Computed values

DFT (r2SCAN) run on W2Cr4Al3C3 (space group C2/c) finished: magnitude of the spin contribution to the chromium magnetic moment in the presence of SOC = 1.48 μB
r2SCAN+rVV10 run on C12H16FeN6O2S2 (space group P-1) finished: volume = 9.9 Å³/atom [experiment: volume 11.20 Å³/atom (293 K, diffraction)]
r2SCAN+U run on Br6Na3Np (space group P2_1/c, no. 14) finished: energy above the ground-state hull = 33 meV per atom, theoretical density = 4.22 g cm⁻³
r2SCAN+rVV10 run on strontium hydrogen selenite (space group P-1, no. 2) finished: hole DOS mass mdh = 3.2 m0, hole effective density of states (Nv) at 300 K = 1.5e+20 cm⁻³, E(VB) − E(VB−1) = 0.13 eV
r2SCAN+rVV10 run on Br7CaNa5 (space group Cmcm, no. 63) finished: electron DOS mass mde = 2.1 m0, effective density of states at the conduction band edge at 300 K = 7.6e+19 cm⁻³, energy difference between the first and second conduction bands = 0.00 eV, effective mass (holes) = 2.5 m0, hole DOS mass mdh = 2.4 m0, hole effective density of states (Nv) at 300 K = 9.2e+19 cm⁻³
r2SCAN+rVV10 run on F6H8N2Sn (space group P-3m1, no. 164) finished: pressure coefficient of the band gap dE_g/dP = 66.4 meV/GPa, calculated bandgap volume deformation potential αV = -2.27 eV, calculated volume deformation potential of the minimum direct band gap = -2.27 eV, K = 34.2 GPa
r2SCAN+U run on Ba2BiPuO6 (space group C2/m) finished: formation energy per atom = -2.74 eV per atom
DFT (r2SCAN) run on ScTi2Zn6 (space group P6/mmm, no. 191) finished: CIELAB lightness = 77, CIELAB a* = -2, colour coordinate b* = 2, colour coordinate C* (CIELAB) = 3
DFT (r2SCAN) run on As2EuRu2 (space group I4/mmm, no. 139) finished: interband contribution to ε2 at 0.5 eV = 27, interband contribution to ε2 at 0.75 eV = 28, interband contribution to ε2 at 1 eV = 18, interband contribution to ε2 at 1.25 eV = 18, interband contribution to ε2 at 1.5 eV = 19, interband contribution to ε2 at 2 eV = 15
DFT (r2SCAN) run on Pt6Sc5Zr (space group Immm, no. 71) finished: average volume of scandium atoms by Bader partitioning = 10.2 Å³, average volume of zirconium atoms by Bader partitioning = 12.6 Å³, average volume of platinum atoms by Bader partitioning = 25.3 Å³
r2SCAN+rVV10 run on niobium ditelluride (space group R3m, no. 160) finished: net magnetization = 0.29 Bohr magnetons per atom
DFT (r2SCAN) run on Sr5InAl5 (space group P-6m2) finished: ρλ along the worst axis = 33.5 ×10⁻¹⁶ Ω m²
r2SCAN+rVV10 run on Cs2HgSb4S8 (space group P-1) finished: effective mass of holes at 5° to the bc-plane normal = 0.83 m0, hole effective mass along a direction 9° from [011] = 5.0 m0, hole effective mass along a direction 2° from [01−1] = 19 m0
DFT (r2SCAN) run on aluminum tetraoxycarbide (space group Cmc2_1, no. 36) finished: average volume of aluminum atoms by Bader partitioning = 4.0 Å³, average volume of carbon atoms by Bader partitioning = 26.4 Å³, average volume of oxygen atoms by Bader partitioning = 17.2 Å³
DFT (r2SCAN) run on BBa4O12Re2 (space group Cm, no. 8) finished: ΔE to next VB (same spin) = 1.95 eV
DFT (r2SCAN) run on InNiPt2 (space group P4/mmm, no. 123) finished: occupation n_5p per In atom = 2.2, DOS-weighted average of E − EF over occupied In 5p states = -4.56 eV
DFT (r2SCAN) run on H6IrLiPb (space group F-43m, no. 216) finished: volume = 10.8 Å³/atom
DFT (r2SCAN) run on FePdAs (space group P21/m) finished: formation energy per atom = -0.19 eV per atom
r2SCAN+rVV10 run on MnSn2SbSe5 (space group Cmc21) finished: electric field gradient (EFG) Vzz at manganese nuclei = 1.75 ×10²¹ V/m², EFG asymmetry (Mn) = 0.96, Mn quadrupolar coupling constant CQ (absolute value) = 13.9 MHz, position of the highest-frequency peak in the manganese NQR spectrum = 3.71 MHz, electric field gradient (EFG) Vzz at antimony nuclei = -8.17 ×10²¹ V/m², EFG asymmetry (Sb) = 0.14
DFT (r2SCAN) run on Ca2CuGe (space group P2_1/m, no. 11) finished: shear modulus = 27.0 GPa, elastic modulus (E) = 66.6 GPa, transverse contraction ratio = 0.23, theoretical density = 3.68 g cm⁻³, K = 40.6 GPa, AU = 0.50
r2SCAN+rVV10 shifted to the HSE06 gap run on Rb2LaYTe4 (space group P2/m) finished: index of refraction at 589 nm for light polarized perpendicular to the ab-plane = 2.55, real part of the refractive index for E ∥ b at 589 nm = 2.81, refractive index na at 589 nm = 2.82
DFT (r2SCAN) run on Hf3InP (space group Cmcm, no. 63) finished: interband contribution to ε2 at 3 eV = 12, interband contribution to ε2 at 5 eV = 10
DFT (r2SCAN) run on Nb5W2 (space group I4/mmm, no. 139) finished: interband contribution to ε2 at 3 eV = 19, interband contribution to ε2 at 5 eV = 25
r2SCAN+rVV10 run on C12H14BiBr5N2 (space group P2_1/c, no. 14) finished: effective electron mass at 2° to the a direction = 1.9 m0, electron effective mass along [010] = 4.2 m0, electron effective mass at 2° from c* = 11 m0